Calculated properties

FLuO (R-3m) by r²SCAN -> mean atomic volume 13 Å³ per atom
FeO (Pnma) by r²SCAN+U -> mean atomic volume 12 Å³ per atom [experimental value: FeO (R-3m): volume = 10.05 Å³/atom (10 K, diffraction)]
Ba2TbNbO6 (barium terbium niobium oxide) (I4/m) by PBE -> D_calc 6.68 g/cm3, signed distance to the hull of all other phases (positive above) -32 meV atom⁻¹
ordered Ba0.5Sr0.5HfTe3 (P21/m) by r²SCAN+rVV10 -> enthalpy of formation -1.4 eV atom⁻¹